HSEsol predicts that the (10-10) Cd3SSe2 surface in #186 (3.7 Å film) has a calculated Eg of 2.6 eV.
In experiments on bulk ScS (Fm-3m), the band gap is 0 eV (metallic, no gap). DFT-r2SCAN predicts that the (11-20) ScS surface in #194 (5.4 Å film) has a calculated Eg of 0.0 eV.
HSE12s predicts that the (100) surface of Nb7Ru in I4/mmm (4.6 Å film) has a calculated Eg of 0.0 eV.
Measurements on Bi2OS2 (P4/nmm) find an optical gap of 0.99 eV (from a Tauc plot that assumes a direct transition, at an unstated temperature, by diffuse reflectance, on a powder). TASK gives Bi2OS2 in #12 a calculated Eg of 2.3 eV.
DFT-HSE06 predicts that the (001) Au6Ag2In surface in #12 (8.2 Å film) has a calculated Eg of 0.0 eV.
DFT-HSE06 gives Cd2HgZn3Te6 in #157 a calculated Eg of 1.4 eV.
DFT-PBEsol predicts that the (101) Hf5Fe4Cu surface in #123 (12.1 Å film) has a calculated Eg of 0.0 eV.
DFT-PBEsol gives the (110) L21 MnPd2Sn surface (4.5 Å film) a calculated Eg of 0.0 eV.
mBEEF predicts that ordered SnSe0.5S0.5 in #6 has a calculated Eg of 0.5 eV.
PBEsol+DMFT predicts that the (100) YMn2Ge2 surface in #139 (7.8 Å film) has a calculated Eg of 0.0 eV.
In the lab, bulk ZrNCl (R-3m) shows a band gap of 3.0 eV. GW (G0W0 from r²SCAN) gives a 2D form of α-ZrNCl in #59 (2 layers) a calculated Eg of 3.2 eV.
DFT-HSE06 predicts that the (110) BaSrIn surface in #216 (5.8 Å film) has a calculated Eg of 0.0 eV.
DFT-HSE06 gives Mn2Fe4CoNi4Pd in #25 a calculated Eg of 0.0 eV.
DFT-PBEsol predicts that the (11-20) Ba2Rh surface in #164 (6.6 Å film) has a calculated Eg of 0.0 eV.
mBEEF predicts that the (100) surface of ZrMoSi in Pnma (13.9 Å film) has a calculated Eg of 0.0 eV.
r²SCAN+SOC predicts that the (010) surface of PtPd5GeSi2 in Amm2 (16.7 Å film) has a calculated Eg of 0.0 eV.